Calculated properties

rutile stannic oxide (P42/mnm) ([001], [110] shear strain component = +3.6%) was studied in DFT-HSE06 (remark: without LO-TO splitting), where its ω_max(Γ) equals 776 cm-1. In the lab, unstrained SnO2 (rutile, P42/mnm) shows a highest zone-centre phonon of 779.2 cm⁻¹ (powder, Raman).
GaAl2BP4 (P3m1) was studied in PET-OMAD-S (machine-learned potential) (remark: without LO-TO splitting), where its ω_max(Γ) equals 690 cm-1.
ScIn2AlN4 (Cmmm) was studied in DFT-PBEsol (remark: without LO-TO splitting), where its ω_max(Γ) equals 644 cm-1.
Within BEEF-vdW, NaAgTiF6 (P312) (remark: without LO-TO splitting) is found to have an ω_max(Γ) of 547 cm-1.
hafnium tungstate (HfW2O8) (P-3m1) ((0001) biaxial strain, ε = +0.8%) was studied in rVV10 (remark: doubtful: it relaxed to a cell whose proportions differ from the given one's by over 8%; without LO-TO splitting), where its ω_max(Γ) equals 1004 cm-1.
CaAuSi3 (I4mm) was studied in DFT-PBEsol (remark: without LO-TO splitting), where its ω_max(Γ) equals 385 cm-1.
Ta2V3Co (R-3m) was studied in DFT-PBEsol (remark: without LO-TO splitting), where its ω_max(Γ) equals 387 cm-1.
Within DFT-r2SCAN, Sr2Sc2O5 (C2/m) (10 GPa) (remark: without LO-TO splitting) is found to have an ω_max(Γ) of 626 cm-1.
Sr4Au4As3P (Imm2) (-1.5% (001) biaxial strain, out-of-plane dimension fixed) was studied in DFT-r2SCAN (remark: without LO-TO splitting), where its ω_max(Γ) equals 310 cm-1.
Within DFT-PBEsol, MgScZnNi (F-43m) (remark: without LO-TO splitting) is found to have an ω_max(Γ) of 280 cm-1.
BiS2 (C2/m) was studied in MACE-MPA-0+D3(BJ) (machine-learned potential) (remark: without LO-TO splitting), where its ω_max(Γ) equals 482 cm-1.
TaTiSi (I4/mmm) was studied in DFT-HSE06 (remark: without LO-TO splitting), where its ω_max(Γ) equals 426 cm-1.